1. MgTe (F-43m): HSE06 hybrid DFT calculated minimum direct band gap 3.32 eV; vs experiment: band gap 3.6 eV
2. orthorhombic Na-Cd-In compound Na3Cd2In9(103) surface (Immm): r2SCAN+rVV10 (remark: perhaps lowered by a distortion) surface energy per unit area 0.68 J/m^2
3. monoclinic scandium nitride Sc5N4 (C2/m): r2SCAN meta-GGA density 4.04 g/cm³, signed distance to the hull of all other phases (positive above) 4 meV atom⁻¹, cohesive energy 6.31 eV/atom, density of states at the Fermi level 0.22 per eV per atom
4. tetragonal calcium magnesium tin arsenide CaMgSn2As4 (I-4), temperature: 300: Boltzmann equation in PET-MAD, on a structure that the potential relaxed and DFT didn't average lattice thermal conductivity at room temperature from the Boltzmann transport equation with a machine-learned potential 2.33 W m⁻¹ K⁻¹, lattice thermal conductivity (LTC) along the highest-LTC direction, MLFF-based BTE, 300 K 2.54 W m⁻¹ K⁻¹, lattice thermal conductivity along the least conductive direction at room temperature (BTE, machine-learned potential) 1.91 W m⁻¹ K⁻¹, κ_ph anisotropy ratio (max/min, 300 K, MLFF + BTE) 1.33, isotopically pure mean κ_L at room temperature (MLIP, BTE) 2.35 W m⁻¹ K⁻¹, average phonon broadening relative to mode frequency at room temperature from the BTE with a machine-learning force field 2.10 %
5. hexagonal Dy-Sc compound Dy2Sc(10-10) surface (P63/mmc): r2SCAN+rVV10 surface energy per unit area 1.26 J/m^2
6. tetragonal erbium nickel silicide ErNi2Si2 (I4/mmm): r2SCAN meta-GGA formation enthalpy -0.88 eV/atom
7. Cu2GaAlSe2S2 (C2): B3LYP (remark: without LO-TO splitting) maximum zone-center phonon frequency (no LO-TO splitting) 401 cm⁻¹
8. rhombohedral Na-Li-In compound Na12LiIn6 (R-3): r2SCAN+rVV10 density 3.05 g/cm³, signed distance to the hull of all other phases (positive above) 20 meV atom⁻¹, cohesive energy 1.79 eV/atom, density of states at the Fermi level 0.44 per eV per atom